Simulation summary

tetragonal Al₃NAs₂ (space group I4̄m2, #119), biaxially strained by +3% in the (001) plane / GGA-PBEsol / average volume per atom: 18 Å^3/atom
Cu2ScAlSe4 (space group I-42m) / PET-MAD-S 1.6 (machine-learned potential) / average volume per atom: 23 Å^3/atom
tetragonal SrPb₂Bi (space group P4/mmm, #123), biaxially strained by +1.6% in the (110) plane / r²SCAN / average volume per atom: 33 Å^3/atom
tetragonal SrAgPtSi₂ (space group I4̄m2, #119) / HSE / average volume per atom: 19 Å^3/atom
tetragonal Ti₆Nb₂PdPt₃ (space group I4mm, #107) / PET-OMAD-S (machine-learned potential) / average volume per atom: 16 Å^3/atom
monoclinic GaSeBr (space group P2₁/m, #11) / rVV10 / average volume per atom: 28 Å^3/atom
tetragonal Fe₂Sn₃Si (space group I4mm, #107) / GGA-PBEsol / average volume per atom: 17 Å^3/atom
rhombohedral CaPtBr₆ (space group R3̄, #148) / HSE / average volume per atom: 30 Å^3/atom
orthorhombic Cd₄S₂SeTe (space group Amm2, #38) / DFT-LDA / average volume per atom: 27 Å^3/atom
B1 AlN, biaxially strained by -3.6% in the (001) plane / PET-OMat-S (machine-learned potential) / average volume per atom: 8 Å^3/atom [measured: unstrained AlN (P63mc): volume 10.43 Å³/atom (diffraction)]
rhombohedral Sn₉C (space group R3m, #160) / r2SCAN+rVV10+SOC / average volume per atom: 31 Å^3/atom
trigonal CsAgPbF₆ (space group P312, #149) / GGA-PBEsol / average volume per atom: 22 Å^3/atom
tetragonal Ag₂CdSe₄ (space group I4₁/a, #88), at p = 2 GPa / r2SCAN+rVV10 (remark: doubtful: the cell's symmetry or starting geometry may have kept it from a lower structure) / average volume per atom: 22 Å^3/atom
monoclinic BaZrAsPO₈ (space group Cm, #8) / HSE / average volume per atom: 16 Å^3/atom
tetragonal CaZrIr₂ (space group P4/mmm, #123), biaxially strained by -3% in the (001) plane / r²SCAN / average volume per atom: 18 Å^3/atom
NiAl3 (space group Pmmm) / GGA-PBEsol / average volume per atom: 14 Å^3/atom
monoclinic Ti₂Pt₃ (space group C2/m, #12) / HSEsol / average volume per atom: 15 Å^3/atom
orthorhombic Mg₅SSe₄ (space group Immm, #71), at p = 4 GPa / PET-OMAD-S (machine-learned potential) / average volume per atom: 19 Å^3/atom
orthorhombic CaPdAu (space group Imma, #74) / HSE / average volume per atom: 20 Å^3/atom
rhombohedral Ga₃Al₂N₂Sb₃ (space group R3m, #160) / r²SCAN / average volume per atom: 21 Å^3/atom
Mg5S4Te (space group I-4m2), -2% biaxial strain in the (001) plane / GGA-PBEsol / average volume per atom: 24 Å^3/atom
Ag4CuAu3Bi4 (space group I-42m) / GGA-PBEsol / average volume per atom: 21 Å^3/atom
trigonal Li₂LaS₃ (space group P3̄m1, #164) / PET-OMat-S (machine-learned potential) / average volume per atom: 21 Å^3/atom
tetragonal Ta₃Te₂ (space group I4/mmm, #139) / HSE06+D3(BJ) / average volume per atom: 21 Å^3/atom